Computed values

AM05 gives the quartz-type GeO2(0001) surface (d_slab = 9.5 Å) a theoretical min. direct gap of 3.446 eV. Experiment gives bulk GeO2 (hexagonal, quartz type, P3121) a band gap of 6.6 eV. GGA-PBE gives the GaSb(110) surface (d_slab = 13.2 Å) a theoretical min. direct gap of 0.562 eV. In experiments on bulk GaSb (zincblende, F-43m), the band gap is 0.7 eV (300 K). r²SCAN predicts that the trigonal ZnCd2Se2Te(11-20) surface (P3m1, no. 156) (d_slab = 8.8 Å) has a theoretical min. direct gap of 1.835 eV. HSE06@PBE predicts that a 2D sheet of monoclinic ordered GaTe0.5Se0.25S0.25 (Pm, no. 6) (number of layers: 1) has a theoretical min. direct gap of 2.114 eV.